Computed values

BiPO4 (P21/m)
functional: r2SCAN+rVV10
ΔE_f: -2.14 eV atom⁻¹
expt.: BiPO4 (monoclinic, P21/c): formation enthalpy -1173 kJ/mol

BaTcSi (P4/nmm)
functional: DFT-PBE
ΔE_f: -0.30 eV atom⁻¹

Cu4Zn2Sc2S7 (P3m1)
functional: DFT-r2SCAN
ΔE_f: -1.06 eV atom⁻¹

HgInGaS4 (I-4)
functional: r2SCAN+rVV10
ΔE_f: -0.64 eV atom⁻¹

Na2TiCl6 (P-31m)
functional: r2SCAN+rVV10
ΔE_f: -1.98 eV atom⁻¹

LaRh3Al2 (P6/mmm)
functional: DFT-r2SCAN
ΔE_f: -0.95 eV atom⁻¹

CsAgBr2 (Cmcm)
functional: r2SCAN+rVV10
ΔE_f: -1.25 eV atom⁻¹

IrPtSi (Pnma)
functional: DFT-r2SCAN
ΔE_f: -0.56 eV atom⁻¹

Tl2ZrBr6 (P4/mnc)
functional: r2SCAN+rVV10
ΔE_f: -1.36 eV atom⁻¹

NdAg2Si2 (I4/mmm)
functional: DFT-r2SCAN
ΔE_f: -0.47 eV atom⁻¹

Y3SnC (Pm-3m)
functional: r2SCAN+rVV10
ΔE_f: -0.81 eV atom⁻¹

Zr2WTc (Fm-3m)
functional: r2SCAN+rVV10
ΔE_f: 0.00 eV atom⁻¹

RbSrCl3 (Pm-3m)
functional: DFT-r2SCAN
ΔE_f: -2.55 eV atom⁻¹

Sc2Ni2B8H (Amm2), NSP calculation
functional: DFT-r2SCAN
ΔE_f: -0.45 eV atom⁻¹

ZnGa2HfN4 (P3m1)
functional: DFT-HSE06
ΔE_f: -0.80 eV atom⁻¹

BaAl2 (Imma)
functional: DFT-r2SCAN
ΔE_f: -0.29 eV atom⁻¹

Ba2PdPt (Fm-3m)
functional: DFT-PBE
ΔE_f: -0.60 eV atom⁻¹

BaSrPtBi (F-43m)
functional: DFT-r2SCAN
ΔE_f: -0.73 eV atom⁻¹

NaLiMoO4 (P4122)
functional: DFT-r2SCAN
ΔE_f: -2.26 eV atom⁻¹

SrYPd2 (Pmmn)
functional: DFT-r2SCAN
ΔE_f: -0.76 eV atom⁻¹

CuHg2AlTe4 (I-42m)
functional: r2SCAN+rVV10
ΔE_f: -0.27 eV atom⁻¹

brucite (Mg(OH)2)
functional: DFT-r2SCAN
ΔE_f: -1.87 eV atom⁻¹
expt.: formation enthalpy -924.8 kJ/mol (298.15 K, assessed experimental reference value)

Zn2Ti4N3 (P-3m1)
functional: DFT-r2SCAN
ΔE_f: -1.35 eV atom⁻¹

Cs4Bi5Te10 (R-3m)
functional: DFT-r2SCAN
ΔE_f: -0.61 eV atom⁻¹